* TlIn$_{5}$Hf$_{2}$(BO$_{3}$)$_{8}$ (R$\bar{3}$, No. 148), neutral vacant O site (VO): r²SCAN change in total cell magnetization due to one vacancy 0.00 μB
* BiAu17Al18S36 (Amm2): B3LYP heat of formation -0.90 eV atom⁻¹
* Zr$_{3}$N$_{4}$(001) slab (Pnma, No. 62): r²SCAN valence band maximum below the vacuum level 5.32 eV
* TlLaMgTeO$_{6}$ (P4/nmm, No. 129), substitutional Sb impurity at the Te site (SbTe): r2SCAN+rVV10, against HSE06's band edges dopant acceptor ionization energy E$_{A}$ − E$_{V}$ 0.53 eV, depth of the defect's deepest level from the nearer band edge 0.53 eV
* NaMn$_{3}$Si$_{3}$ (P6$_{3}$/m, No. 176): r²SCAN K$_{0}$ 79 GPa
* Cs$_{2}$Na$_{3}$WAs$_{3}$Se (P2$_{1}$/c, No. 14): r²SCAN calculated density 4.17 g/cm³, E$_{hull}$ (compound itself excluded from the hull) 90 meV per atom, cohesive energy (E$_{coh}$) 3.03 eV atom⁻¹
* Mg$_{2}$Pd$_{5}$Hg$_{5}$Te$_{2}$ (Cmcm, No. 63): r²SCAN mean atomic volume 20.1 Å^3/atom
* Zn$_{15}$SnS$_{16}$ (P3m1, No. 156): r2SCANh theoretical band gap 1.80 eV
* Sc5Te6Se2 (C2/m): r2SCAN+rVV10 calculated density 5.13 g/cm³, E$_{hull}$ (compound itself excluded from the hull) 76 meV per atom, cohesive energy (E$_{coh}$) 4.64 eV atom⁻¹, DOS(E$_{F}$) 0.28 per eV per atom
* Y$_{3}$InAs$_{2}$Te$_{2}$ (R3m, No. 160): r²SCAN mean atomic volume 29.3 Å^3/atom
* Re$_{3}$Pt$_{9}$B$_{4}$ (P$\bar{6}$2m, No. 189): r²SCAN calculated density 18.22 g/cm³, E$_{hull}$ (compound itself excluded from the hull) 177 meV per atom, cohesive energy (E$_{coh}$) 6.26 eV atom⁻¹, DOS(E$_{F}$) 0.41 per eV per atom
* ScBO$_{3}$ (C2/c, No. 15): r²SCAN theoretical direct band gap 4.89 eV
* Nb$_{14}$Pd$_{7}$Mo$_{8}$Se$_{8}$S$_{32}$ (R3m, No. 160): r²SCAN theoretical band gap 0.00 eV
* GeSi (R-3m): r²SCAN mean atomic volume 21.3 Å^3/atom
* Rb3Li2SiAs3 (C2/m): HSE06+D3 net magnetic moment μ 0.00 μ_B/atom
* Mn$_{3}$V$_{3}$O$_{8}$ (P1, No. 1): r²SCAN (remark: the magnetic order is undecided) net magnetic moment μ 0.00 μ_B/atom
* Ti$_{5}$Ga$_{2}$C$_{3}$ (R$\bar{3}$m, No. 166): r²SCAN modulus of rigidity (G) 129 GPa, Young's modulus 306 GPa
* Hf2AlB6 (P6/mmm): r²SCAN net magnetic moment μ 0.00 μ_B/atom
* GeO$_{2}$ (Pbcn, No. 60): HSE06 mean atomic volume 9.2 Å^3/atom; vs lab value: GeO2 (P42/mnm): volume = 9.20 Å³/atom (diffraction)
* RhIrSnTe (Pmn21): HSE06 theoretical band gap 0.00 eV
* Mg$_{2}$GeSeBr$_{2}$Cl$_{2}$ (P3m1, No. 156): r²SCAN K$_{0}$ 15 GPa
* scheelite-type AgReO$_{4}$(112) slab: r2SCAN+rVV10 surface energy γ 0.41 J/m^2
* LaDyO2Cl2 (P4/nmm): r2SCAN+rVV10 K$_{0}$ 88 GPa
* YBiMg$_{2}$O$_{6}$ (R3, No. 146): HSE06 theoretical band gap 3.41 eV